At the r2SCAN+D3(BJ) level, WMoSSe3 (P2_1/m, No. 11) shows a computed bandgap energy of 1.0 eV. At the TASK level, CsRbNaAs (P6_3mc, No. 186) (at a pressure of 2 GPa) shows a computed bandgap energy of 2.2 eV. According to DD-RSH-CAM, Ti2P2O9 (P2_1/c, No. 14) (-0.8% axial strain in the [010] direction) has a computed bandgap energy of 7.4 eV. According to DFT (r2SCAN), Co6NiTa2V2 (P3m1, No. 156) (-4.5% biaxial strain parallel to (0001)) has a computed bandgap energy of 0.0 eV. According to hybrid DFT (HSE06), Lu3NbO7 (Pnma, No. 62) has a computed bandgap energy of 4.5 eV. Measurements on Lu3NbO7 (alloy, Fm-3m) find a band gap of 3.8 eV (absorption edge in optical transmission). According to r2SCAN+D3(BJ), rhombohedral bismuth (R-3m, No. 166) (+1% biaxial strain parallel to (10-10)) has a computed bandgap energy of 0.0 eV. Measurements on unstrained Bi (R-3m) find a smallest direct gap of 0.01 eV (0 K, L-point gap of a semimetal, indirect band overlap). At the hybrid DFT (HSE06) level, Cr3Pt5 (P4/mmm, No. 123) shows a computed bandgap energy of 0.0 eV. At the DFT (PBEsol) level, Mg5Ag6Al (Immm) shows a computed bandgap energy of 0.0 eV. At the mBEEF level, Ge8H26Al2N4 (P-1) shows a computed bandgap energy of 3.9 eV. According to DD-r2SCANH, lanthanum niobate (LaNbO4) (I4_1/amd, No. 141) has a computed bandgap energy of 6.9 eV. Experimentally, LaNbO4 (monoclinic fergusonite, C2/c) has a band gap of 4.35 eV (powder, UV-vis diffuse reflectance). At the hybrid DFT (HSE06) level, antiperovskite Sr3SnO shows a computed bandgap energy of 0.2 eV. According to hybrid DFT (HSE06), AsTe (Fm-3m, No. 225) (-1% axial strain in the [001] direction) has a computed bandgap energy of 0.0 eV.